trigonal HgGeTeO₆ (space group P312), temperature: 300 by Boltzmann equation in r2SCAN → r2SCAN BTE lattice thermal conductivity at room temperature, averaged over x, y and z 6.27 W/m-K
rhombohedral KTa(BO₃)₂ (space group R3̄), temperature: 300 by Boltzmann equation in r2SCAN → r2SCAN BTE lattice thermal conductivity at room temperature, averaged over x, y and z 3.24 W/m-K, lowest directional κL at room temperature (r2SCAN) 1.00 W/m-K, κph anisotropy (most conductive over least conductive direction) at room temperature in r2SCAN 4.3, mean relative phonon linewidth at room temperature (r2SCAN) 3.0 %, relative coherence contribution to the lattice thermal conductivity at room temperature (BTE, r2SCAN) 8 %
orthorhombic KNaTe (space group Pnma) by Boltzmann equation in r2SCAN+rVV10 → r2SCAN BTE lattice thermal conductivity at room temperature, averaged over x, y and z 1.36 W/m-K, κ_lat along the lowest-conductivity axis (T = 300 K, BTE, r²SCAN) 1.21 W/m-K, wave-like tunneling fraction of the lattice thermal conductivity at room temperature from r2SCAN with van der Waals corrections 7 %, mode-averaged phonon linewidth normalized by frequency at room temperature in r2SCAN with van der Waals corrections 2.5 %, lattice thermal conductivity anisotropy ratio κ_max/κ_min at room temperature (BTE, r2SCAN) 1.28
rhombohedral RhF₃ (space group R3̄c), temperature: 300 by Boltzmann equation in r2SCAN → r2SCAN BTE lattice thermal conductivity at room temperature, averaged over x, y and z 26.35 W/m-K
rhombohedral K₃Cu₃P₂ (space group R3̄m), temperature: 300 by Boltzmann equation in r2SCAN+rVV10 → r2SCAN BTE lattice thermal conductivity at room temperature, averaged over x, y and z 1.38 W/m-K
marcasite FeS2 (space group Pnnm) by Boltzmann equation in r2SCAN → r2SCAN BTE lattice thermal conductivity at room temperature, averaged over x, y and z 58.50 W/m-K, r2SCAN κph at room temperature for a crystallite size of 50 nm 26.2 W/m-K; vs experimental value: FeS2 (Pa-3): thermal conductivity = 47.8 W/(m K) (single crystal, 295 K)
tetragonal ThP₂S₆ (space group P4₂/m) by Boltzmann equation in r2SCAN+rVV10 → r2SCAN BTE lattice thermal conductivity at room temperature, averaged over x, y and z 1.86 W/m-K
RhBO3 (space group R-3c), temperature: 300, grain: 20 by Boltzmann equation in r2SCAN → r2SCAN BTE lattice thermal conductivity at room temperature, averaged over x, y and z 63.16 W/m-K, κ_lat along the lowest-conductivity axis (T = 300 K, BTE, r²SCAN) 58.24 W/m-K, lattice thermal conductivity anisotropy ratio κ_max/κ_min at room temperature (BTE, r2SCAN) 1.13, r2SCAN BTE mode-averaged phonon linewidth normalized by frequency at room temperature 0.6 %, relative coherence contribution to the lattice thermal conductivity at room temperature (BTE, r2SCAN) 1 %, r2SCAN κph at room temperature for a crystallite size of 20 nm 11.7 W/m-K
rhombohedral BaPtF₆ (space group R3̄), temperature: 300 by Boltzmann equation in r2SCAN → r2SCAN BTE lattice thermal conductivity at room temperature, averaged over x, y and z 2.66 W/m-K
rhombohedral BaAl₂Ge₂O₈ (space group R3̄), temperature: 300 by Boltzmann equation in r2SCAN → r2SCAN BTE lattice thermal conductivity at room temperature, averaged over x, y and z 3.88 W/m-K, lowest directional κL at room temperature (r2SCAN) 1.73 W/m-K, κph anisotropy (most conductive over least conductive direction) at room temperature in r2SCAN 2.9, mean relative phonon linewidth at room temperature (r2SCAN) 2.2 %, relative coherence contribution to the lattice thermal conductivity at room temperature (BTE, r2SCAN) 8 %
tetragonal Nb₃VB₄O₁₆ (space group P4̄m2), temperature: 300, grain: 20 by Boltzmann equation in r2SCAN → r2SCAN BTE lattice thermal conductivity at room temperature, averaged over x, y and z 24.94 W/m-K, κ_lat along the lowest-conductivity axis (T = 300 K, BTE, r²SCAN) 22.90 W/m-K, lattice thermal conductivity anisotropy ratio κ_max/κ_min at room temperature (BTE, r2SCAN) 1.27, r2SCAN BTE mode-averaged phonon linewidth normalized by frequency at room temperature 0.8 %, relative coherence contribution to the lattice thermal conductivity at room temperature (BTE, r2SCAN) 2 %, r2SCAN κph at room temperature for a crystallite size of 20 nm 7.4 W/m-K
TmOCl (space group R-3m), temperature: 300 by Boltzmann equation in r2SCAN+rVV10 → r2SCAN BTE lattice thermal conductivity at room temperature, averaged over x, y and z 13.72 W/m-K, κ_lat along the lowest-conductivity axis (T = 300 K, BTE, r²SCAN) 1.42 W/m-K, ratio of the largest to the smallest principal lattice thermal conductivity at room temperature in r2SCAN with van der Waals interactions 14.0, mode-averaged phonon linewidth normalized by frequency at room temperature in r2SCAN with van der Waals corrections 1.0 %, relative coherence contribution to the lattice thermal conductivity at room temperature (BTE, r2SCAN) 0.0 %
tetragonal RaUV₂N₆ (space group P4/mmm), temperature: 300 by Boltzmann equation in r2SCAN → r2SCAN BTE lattice thermal conductivity at room temperature, averaged over x, y and z 5.34 W/m-K
orthorhombic Rb₂Pd₃Te₄ (space group Fddd), temperature: 300 by Boltzmann equation in r2SCAN → r2SCAN BTE lattice thermal conductivity at room temperature, averaged over x, y and z 0.50 W/m-K
trigonal CuScS₂ (space group P3m1), temperature: 300 by Boltzmann equation in r2SCAN → r2SCAN BTE lattice thermal conductivity at room temperature, averaged over x, y and z 4.42 W/m-K, relative coherence contribution to the lattice thermal conductivity at room temperature (BTE, r2SCAN) 4 %
Mg2NbBO6 (space group Pnma), temperature: 300, grain: 20 by Boltzmann equation in r2SCAN → r2SCAN BTE lattice thermal conductivity at room temperature, averaged over x, y and z 7.83 W/m-K, κ_lat along the lowest-conductivity axis (T = 300 K, BTE, r²SCAN) 7.15 W/m-K, lattice thermal conductivity anisotropy ratio κ_max/κ_min at room temperature (BTE, r2SCAN) 1.23, r2SCAN BTE mode-averaged phonon linewidth normalized by frequency at room temperature 1.3 %, relative coherence contribution to the lattice thermal conductivity at room temperature (BTE, r2SCAN) 7 %, r2SCAN κph at room temperature for a crystallite size of 20 nm 3.3 W/m-K
tetragonal KSeS (space group I4̄2d), temperature: 300 by Boltzmann equation in r2SCAN+rVV10 → r2SCAN BTE lattice thermal conductivity at room temperature, averaged over x, y and z 0.42 W/m-K, κ_lat along the lowest-conductivity axis (T = 300 K, BTE, r²SCAN) 0.35 W/m-K, lattice thermal conductivity anisotropy ratio κ_max/κ_min at room temperature (BTE, r2SCAN) 1.26, mode-averaged phonon linewidth normalized by frequency at room temperature in r2SCAN with van der Waals corrections 7.1 %, wave-like tunneling fraction of the lattice thermal conductivity at room temperature from r2SCAN with van der Waals corrections 53 %
monoclinic Sr₂BiSbO₆ (space group P2₁/c), temperature: 300 by Boltzmann equation in r2SCAN → r2SCAN BTE lattice thermal conductivity at room temperature, averaged over x, y and z 1.86 W/m-K, κ_lat along the lowest-conductivity axis (T = 300 K, BTE, r²SCAN) 1.79 W/m-K, lattice thermal conductivity anisotropy ratio κ_max/κ_min at room temperature (BTE, r2SCAN) 1.08
hexagonal KZnSb (space group P6₃/mmc), temperature: 300, grain: 50 by Boltzmann equation in r2SCAN → r2SCAN BTE lattice thermal conductivity at room temperature, averaged over x, y and z 2.87 W/m-K, κ_lat along the lowest-conductivity axis (T = 300 K, BTE, r²SCAN) 0.93 W/m-K, lattice thermal conductivity anisotropy ratio κ_max/κ_min at room temperature (BTE, r2SCAN) 4.14, r2SCAN BTE mode-averaged phonon linewidth normalized by frequency at room temperature 2.4 %, relative coherence contribution to the lattice thermal conductivity at room temperature (BTE, r2SCAN) 2 %, r2SCAN κph at room temperature for a crystallite size of 50 nm 1.7 W/m-K
tetragonal BaPt₃Se₄ (space group P4/m), temperature: 300 by Boltzmann equation in r2SCAN → r2SCAN BTE lattice thermal conductivity at room temperature, averaged over x, y and z 8.41 W/m-K
wolframite-type InTaO₄ by Boltzmann equation in r2SCAN → r2SCAN BTE lattice thermal conductivity at room temperature, averaged over x, y and z 12.74 W/m-K, r2SCAN κph at room temperature for a crystallite size of 20 nm 4.8 W/m-K
Sn3Se2S4 (space group C2/m) by Boltzmann equation in r2SCAN+rVV10 → r2SCAN BTE lattice thermal conductivity at room temperature, averaged over x, y and z 7.89 W/m-K, κ_lat along the lowest-conductivity axis (T = 300 K, BTE, r²SCAN) 1.83 W/m-K, relative coherence contribution to the lattice thermal conductivity at room temperature (BTE, r2SCAN) 2 %, mode-averaged phonon linewidth normalized by frequency at room temperature in r2SCAN with van der Waals corrections 2.0 %, ratio of the largest to the smallest principal lattice thermal conductivity at room temperature in r2SCAN with van der Waals interactions 6.1
orthorhombic SrPtRh₂O₆ (space group Cmcm), temperature: 300 by Boltzmann equation in r2SCAN → r2SCAN BTE lattice thermal conductivity at room temperature, averaged over x, y and z 20.98 W/m-K
rhombohedral Ag₄PbP₁₀ (space group R3m) by Boltzmann equation in r2SCAN → r2SCAN BTE lattice thermal conductivity at room temperature, averaged over x, y and z 1.91 W/m-K, lattice thermal conductivity anisotropy ratio κ_max/κ_min at room temperature (BTE, r2SCAN) 1.25, κ_lat along the lowest-conductivity axis (T = 300 K, BTE, r²SCAN) 1.76 W/m-K